Simulation summary

Calculations on AgGaSSe (C2) (ordered, space group C2) with PET-OMAD-S (machine-learned potential) yield a bulk modulus of 61 GPa. With AM05, we obtain for HfZrTiN₃ (Imm2) a density of states within about 0.2 eV of the Fermi level of 0.375 states/eV per atom. Calculations on α-Sn (Fd-3m) (at 1.5 GPa) with GFN1-xTB (tight binding) (remark: without LO-TO splitting) yield a highest zone-center phonon frequency of 220 cm-1. Measurements on Sn (diamond cubic (alpha-Sn), Fd-3m) find a highest zone-centre phonon of 198 cm⁻¹ (film, 300 K, Raman spectroscopy). With PET-OMAD-S (machine-learned potential), we obtain for BeCd₂Se₂Te (P3m1) (remark: without LO-TO splitting) a highest zone-center phonon frequency of 506 cm-1. Calculations on Hf₂ZrSe₄Te₂ (C2/m) (+4.5% equibiaxial strain in (100)) with r2SCAN yield a theoretical band gap of 0.21 eV. With PBEsol, we obtain for CuPt-ordered In₂AsSb (+1.6% equibiaxial strain in (112̄0)) an energy relative to the unstrained cell of 4.432 meV/atom and a mean in-plane stress, positive in tension of 1.415 GPa. With PBE, we obtain for rutile TiO₂ a volume of 10.7 Å³/atom. Measurements on TiO2 (P42/mnm) find a volume of 10.41 Å³/atom (diffraction). With r2SCAN, we obtain for NaLiO2 (P63/mmc) (remark: doubtful) a formation energy of -1.20 eV/atom. Calculations on Ba₃SrNb₂O₉ (P3̄m1) with PBE (remark: doubtful) yield a hole mass (harmonic mean over directions) of 1.753 m_e. Calculations on CdHg2Zn2Te5 (Imm2) with PBEsol yield a lattice constant a of 4.470 Å, a lattice constant b of 4.473 Å, a lattice constant c of 31.70 Å, a density of 6.717 g/cm³, a mean distance to the nearest neighbour of 2.725 Å and a shortest distance from Zn to its first shell of neighbours of 2.651 Å. Calculations on SiGe (P6₃mc) (-1.5% equibiaxial strain in (112̄0)) with GFN1-xTB (tight binding) yield an energy relative to the unstrained cell of 4.841 meV/atom and a mean in-plane stress, positive in tension of -2.205 GPa. Calculations on fluorite-type CoSi₂ with optB88-vdW yield a lowest optical phonon at the zone centre (negative if imaginary) of 310.7 cm⁻¹. Calculations on NbGeO₄ (Cmmm) with LDA (remark: doubtful: it includes the strain energy of another functional's geometry) yield a formation energy of -2.47 eV/atom. Calculations on a sheet of BiAsSe2Te (on the lattice of BiSbSe2Te) with PBE yield a theoretical band gap of 0.64 eV. With MACE-MPA-0 (machine-learned potential), we obtain for rock-salt SiC (remark: doubtful: it includes the strain energy of another functional's geometry) an energy relative to the P3m1 structure of -19.91 meV/atom. Calculations on LaRh3B (Pm-3m) (at 4 GPa) with r2SCAN yield a density of states within about 0.2 eV of the Fermi level of 0.672 states/eV per atom, a shear modulus (Hill average) of 71.53 GPa, a Young's modulus (Hill average) of 191.2 GPa, an elastic constant C11 of 335.7 GPa, an elastic constant C12 of 125.3 GPa and an elastic constant C44 of 55.00 GPa. With RPBE, we obtain for hcp Ir (P63/mmc) a volume of 14.8 Å³/atom. Experiment gives Ir (Fm-3m) a volume of 14.15 Å³/atom (diffraction). With PBEsol, we obtain for Sc₂InAlN₄ (C2/m) (+2.4% axial strain in the [100] direction) a volume of 11.1 Å³/atom. Calculations on CrNiAs (P6̄2m) (-3.6% equibiaxial strain in (0001)) with PBEsol yield a volume of 12.3 Å³/atom. Measurements on unstrained CrNiAs (P-62m) find a volume of 13.09 Å³/atom (diffraction). Calculations on a sheet of Bi2Te3 with PBE (remark: doubtful) yield a hole mass (harmonic mean over directions) of 0.681 m_e. Calculations on Ti₂IrPtSi₄ (Pm) (+0.75% [010]/[100] shear strain) with PBEsol yield a density of states within about 0.2 eV of the Fermi level of 0.448 states/eV per atom, an energy relative to the unstrained cell of 0.144 meV/atom and a shear stress of 0.434 GPa. With PBE, we obtain for LaTaO₄ (Cmc2₁) a lattice constant a of 3.972 Å, a lattice constant b of 14.99 Å, a lattice constant c of 5.665 Å, a density of 7.557 g/cm³, a mean distance to the nearest neighbour of 2.040 Å and a shortest distance from O to its first shell of neighbours of 1.926 Å. Measurements on it find a = 3.946, b = 14.706, c = 5.664 Å (diffraction, on the paper's own axes). With PBE, we obtain for hcp Li a volume of 20.1 Å³/atom. When it is measured, the volume is 21.34 Å³/atom (78 K, diffraction). Calculations on WMoN2 (P3m1) (+3% biaxial strain in the (0001) plane) with r2SCAN yield a strain normal to the (0001) plane of -1.782 %. Calculations on a freestanding sheet of Hf₂ZrTi₂S₁₀ (uniaxial ΔL/L_0 = +1% along the in-plane direction orthogonal to a shortest lattice vector) with PBEsol yield a lattice constant a of 6.080 Å, a lattice constant b of 17.75 Å, a mean distance to the nearest neighbour of 2.453 Å, a height between the outermost atoms of 2.878 Å, a shortest distance from S to its first shell of neighbours of 2.431 Å and a longest distance from S to its first shell of neighbours of 2.546 Å. With PBE, we obtain for TiNbO₄ (I4̄m2) a density of states within about 0.2 eV of the Fermi level of 0.579 states/eV per atom, a spin polarisation near the Fermi level of 71.76 %, a largest spin moment on one atom of 0.358 μB and an energy relative to the P-421m structure of 6.09 meV/atom. Calculations on CuSbOS (R3m) with PBE yield a static dielectric constant of 22.3. With PBEsol, we obtain for Mn₂Fe₃Pt₃ (Pmm2) (fixed Mn₂Fe₃Co₃ cell) a mean distance to the nearest neighbour of 2.326 Å and a mean distance from the Pt site to its 12 nearest neighbours of 2.452 Å. With PBEsol, we obtain for NbVCSi (P4/mmm) (fixed NbTaCSi cell) a density of states within about 0.2 eV of the Fermi level of 0.723 states/eV per atom and a mean Fermi velocity of 3.993 10⁵ m/s. Calculations on Li₂TaNbS₆ (R3) (+1% equibiaxial strain in (0001)) with HSE06@PBE yield a theoretical smallest direct gap of 1.861 eV. With SCAN, we obtain for ZrTa₃Si₄ (Pm) (remark: doubtful: it includes the strain energy of another functional's geometry) a formation energy of -0.47 eV/atom. Calculations on VW4 (Fmmm) with PBEsol yield a density of states within about 0.2 eV of the Fermi level of 0.461 states/eV per atom.